Within DFT-PBEsol, rock-salt MgS [Fm-3m] is found to have an atomic volume of 17.4 Å^3/atom. In the lab, it shows a volume of 17.61 Å³/atom (diffraction). Within DFT-HSE06, a 2D sheet of Fe2AsCl (remark: doubtful: this k-mesh is coarse for a metal) is found to have an electron work function of 5.20 eV. Within r2SCAN+rVV10, 1T-titanium disulfide ((0001) in-plane biaxial strain of -1%) (remark: without LO-TO splitting) is found to have a top zone-centre optical mode of 390 cm^-1. Within DFT-PBE, Sr2HfSnO6 [Fm-3m, #225] is found to have a calculated energy gap of 3.76 eV. Si2CGe [Cm, #8] was studied in DFT-PBEsol, where its smallest first-neighbour distance of germanium equals 2.276 angstrom and its maximum distance from Ge to its first-shell neighbors equals 2.394 angstrom. alpha-germanium telluride [R3m, #160] was studied in DFT (LDA) (remark: doubtful: it includes the strain energy of another functional's geometry), where its relative energy (rocksalt phase = 0) equals -3.49 meV atom⁻¹. KAlHf2O6 [Amm2, #38] was studied in DFT-PBE, where its formation energy per atom equals -2.85 eV/atom. Within DFT-PBE, BiVS4 [P-6m2, #187] (ferromagnetic) (remark: doubtful: it includes the strain energy of another functional's geometry) is found to have a formation energy per atom of -0.19 eV/atom. V4P [Pm-3m, #221] was studied in PET-MAD-S 1.6 (machine-learned potential), where its c11 equals 288.9 GPa, its c12 equals 101.3 GPa and its c44 equals -30.77 GPa. BaSe3 [P-421m] (+3% uniaxial strain along [100], other dimensions held) was studied in DFT (LDA), where its calculated smallest direct gap equals 0.869 eV. Experiment gives unstrained BaSe3 (P-421m) a smallest direct gap of 1.7 eV (powder, optical absorption edge). PZT 50/50 (Pb2ZrTiO6) [P4/mmm, #123] (relaxed from Cmmm) was studied in MS2, where its calculated energy gap equals 2.26 eV. alpha-molybdenum ditelluride was studied in rev-vdW-DF2, where its atomic volume equals 25.4 Å^3/atom. In experiments on MoTe2 (P63/mmc), the volume is 24.96 Å³/atom (diffraction). NbTi3O8 [C2/m, #12] ((100) in-plane biaxial strain of +2.4%) was studied in BLYP (remark: doubtful: the average over energy may be far from the value at the Fermi level itself, and can even change the other way), where its DOS within ~0.4 eV of EF equals 0.379 states/eV per atom. Within HSE06@PBE, K3SbCl6 [Fm-3m, #225] is found to have a calculated energy gap of 4.22 eV. Cs2AuMnF6 [Fm-3m, #225] was studied in PBE+U, where its lattice parameter along the a axis equals 8.956 angstrom. Within rigid-ion Morse (force field), Sr2Zn3O5 [Immm, #71] (P = 4 GPa) is found to have an atomic volume of 12.4 Å^3/atom.